Calculated properties

Crystal, Symmetry, System, measured, Method, Remark, Result
PtReTe₄, "P2/m, No. 10", -, -, DFT (r2SCAN), -, density of states within about 0.2 eV of the Fermi level 0.522 states/eV per atom; spin polarisation near the Fermi level -0.33 %; largest spin moment on one atom 1.307 μB
MgSnN2, R3m, on the lattice of MgGeN2, -, MACE-MPA-0 (machine-learned potential), -, lowest optical phonon at the zone centre (negative if imaginary) 86.64 cm⁻¹
PdAuSn₈, "C222, No. 21", at a pressure of 8 GPa, -, DFT (r2SCAN), -, calculated band gap 0.00 eV
TmFeGe₃, "Pm-3m, No. 221", -, -, DFT-PBE, -, volume 16.7 Å³ per atom
rutile titanium dioxide, "P4₂/mnm, No. 136", [001] axis strained uniaxially by +2%, "unstrained TiO2 (rutile, P42/mnm): band gap 3.03 eV", GW (G0W0 from PBE), -, calculated band gap 3.07 eV
TlAlSb2, P-4m2, on the lattice of InAlSb2, -, DFT-PBEsol, -, lowest optical phonon at the zone centre (negative if imaginary) 29.35 cm⁻¹
ScBiO₂Te, "I4mm, No. 107", "(110) in-plane biaxial strain of -3%, no out-of-plane cell relaxation", -, PW91, -, calculated band gap 0.87 eV
MnFe2Ge, Fm-3m, -, -, LAK, not the ground state, density of states within about 0.2 eV of the Fermi level 1.026 states/eV per atom; mean Fermi velocity 2.803 10⁵ m/s; spin polarisation near the Fermi level -52.15 %; largest spin moment on one atom 2.701 μB
Cu₂SeP, "R-3m, No. 166", -, -, MACE-MPA-0 (machine-learned potential), -, energy of formation 0.09 eV per atom
Zn₃STe₂, "P-3m1, No. 164", -, -, WC, -, volume 20.7 Å³ per atom
YGa₂AlN₄, "Pm, No. 6", [100] axis strained uniaxially by -1.6%, -, HSE06@PBE, -, calculated smallest direct gap 2.919 eV
Pb, Fm-3m, -, -, r2SCAN+rVV10, -, density of states within about 0.2 eV of the Fermi level 0.477 states/eV per atom; mean Fermi velocity 14.80 10⁵ m/s